First-principles data

| Formula | Symmetry | System | Functional | Remark | Result | experiment |
|---|---|---|---|---|---|---|
| Mn2Ga5 | P4/mbm | - | HISS | - | density of states N(E) averaged over approximately EF ± 0.4 eV 0.300 states/eV per atom; DOS spin polarization near EF -8.03 %; largest local spin magnetic moment μ_spin 3.969 μB | ordered moment 1.777 μB (for Mn, neutron diffraction) |
| MgZrCo4 | F-43m | neutral Co vacancy, 24-atom cell, from the pure elements | HSE06 | doubtful: it includes the strain energy of another functional's geometry | E_f 1.0 eV | - |
| AsBaLa | Fmmm, no. 69 | - | r²SCAN | - | mass density 5.784 g cm⁻³; mean nearest-neighbour distance 3.292 Å; avg. distance from As to its 9 NNs 3.390 Å | - |
| Al4As3InP2 | Cm, no. 8 | - | HSE06 | - | lattice parameter a 13.29 Å; b lattice parameter 4.019 Å; lattice parameter c 9.826 Å; mass density 3.696 g cm⁻³; mean nearest-neighbour distance 2.413 Å; cell angle beta (conventional cell) 119.3 degrees | - |
| Hf2SnS4Se2 | Cm | sheet, 1 layer | r²SCAN+D3(BJ) | - | harmonic mean of the directional hole effective masses 0.350 m_0 | - |
| rock-salt niobium carbide | Fm-3m, no. 225 | Ce dopant on a Nb site (CeNb), 1-in-16 replacement | r²SCAN | - | lattice parameter a 4.524 Å; average distance from the dopant site to its 6 nearest neighbors 2.351 Å; relative variation of the volume per atom 2.927 % | - |
| ZnWO4 (zinc tungstate) | P21/c, no. 14 | (0 1 0) face, 4.7 Å thick | HISS | - | E_vac − E_VBM 8.9 eV | - |
| AlLiO4Zn2 | I-42m, no. 121 | neutral Li-on-Al antisite defect (LiAl), simulation box of 40 atoms | vdW-DF | - | calculated largest gap near EF 2.817 eV; calculated HOMO-LUMO energy gap ΔEHL 0.000 eV | - |
| LaPSe | Pnma, no. 62 | neutral vacant P site (VP), simulation box of 24 atoms | r²SCAN | - | total spin moment per cell 0.994 μB; largest local spin magnetic moment μ_spin 0.128 μB | - |
| CSiV3 | Cmcm, no. 63 | N dopant on a C site (N(C)), 1-in-6 replacement | r²SCAN | - | energy of substitution -1.3 eV | - |
| PdZn11Zr | P-1, no. 2 | neutral vacant Zn site (VZn) (next to 10 Zn), simulation box of 26 atoms | HSEsol | - | density of states N(E) averaged over approximately EF ± 0.4 eV 0.303 states/eV per atom | - |
| ZrTaW2C4 | P21/m | (010) surface, 4.7 Å film | r²SCAN | - | density of states N(E) averaged over approximately EF ± 0.2 eV 0.426 states/eV per atom | - |
| HfTiS4 | P21 | - | PET-OMat-S (machine-learned potential) | - | volume 19 Å³ per atom | - |
| GaNiO3 | R-3, no. 148 | - | GGA-PBEsol | - | volume 9 Å³ per atom | - |
| Ba2Ga2Pd (0 0 1) surface | C2/m, no. 12 | 10.6 Å thick | HSE06 | doubtful: it includes the strain energy of another functional's geometry | γ_surf 0.5 J/m² | - |
| C3NbTi2 (11-20) surface | P-3m1, no. 164 | 9.2 Å thick | r²SCAN+SOC | - | E_vac − EF 3.8 eV | - |
| In2P2Ra | P63/mmc, no. 194 | - | HSEsol | - | calculated largest gap near EF 0.359 eV; calculated HOMO-LUMO energy gap ΔEHL 0.359 eV | - |
| Hf2Zn | I4/mmm | (100) surface, 6.4 Å film | PET-OMat-S (machine-learned potential) | - | γ_surf 1.8 J/m² | - |
| CdIn23Sc4Y4 | I4/mmm, no. 139 | - | mBEEF | - | density of states N(E) averaged over approximately EF ± 0.4 eV 0.414 states/eV per atom | - |
| AsGa4In3P6 | Cm, no. 8 | neutral vacant In site (VIn) (site 2 of 3), 28-atom supercell, elemental reference states | GGA-PBEsol | - | E_f 4.0 eV | - |
| GaIn6N8Y | P-42m, no. 111 | neutral Li interstitial (Li(i)), 32-atom supercell, elemental reference states | mBEEF | doubtful: it includes the strain energy of another functional's geometry | E_f 0.0 eV | - |
| Y2ScInN4 | Pmm2 | - | M05-2X | - | calculated largest gap near EF 4.593 eV; calculated HOMO-LUMO energy gap ΔEHL 4.593 eV | - |
| GeCu2O4 | C2/c | Zn substituting for Ge, 1 in 4 | HSE06 | doubtful | calculated largest gap near EF 1.333 eV | - |
| Rh3Zn | P63/mmc | neutral C interstitial, 24-atom cell | GGA-PBEsol | - | density of states N(E) averaged over approximately EF ± 0.4 eV 1.033 states/eV per atom | - |
| HfTiGe | P4/nmm | neutral Hf vacancy, 24-atom cell, from the pure elements | HSE06 | doubtful: it includes the strain energy of another functional's geometry | E_f 4.3 eV | - |
| CdCl2O2PbSr | Cm, no. 8 | Br dopant on a Cl site (BrCl) (next to 2 Cd and 2 Sr), 1-in-8 replacement | r²SCAN | - | calculated largest gap near EF 3.352 eV; calculated HOMO-LUMO energy gap ΔEHL 3.352 eV | - |
| GeSe2 (germanium diselenide) | I-42d, no. 122 | Mg dopant on a Ge site (MgGe), 1-in-16 replacement | r²SCAN | - | total spin moment per cell 2 μB; largest local spin magnetic moment μ_spin 0.167 μB | - |
| CoGe2Nb2Pt | Pmc21, no. 26 | - | LDA | doubtful: it includes the strain energy of another functional's geometry | enthalpy of mixing ΔH_mix from the Pnma end members NbCoGe and NbPtGe -4.361 meV per atom | - |
| In2Ni (0 1 0) surface | Fddd, no. 70 | 11.7 Å thick | r²SCAN | - | γ_surf 0.8 J/m² | - |
| Al7Ca3Cu2 | C2/m, no. 12 | Ag dopant on a Cu site (AgCu), 1-in-6 replacement | HSE06 | - | density of states N(E) averaged over approximately EF ± 0.4 eV 0.319 states/eV per atom | - |
| Cu3Pt (1 0 0) surface | I4/mmm, no. 139 | 7.4 Å thick | LDA | - | E_vac − EF 5.3 eV | - |
| NNbTa | P21/m, no. 11 | - | r²SCAN | - | volume 14 Å³ per atom | - |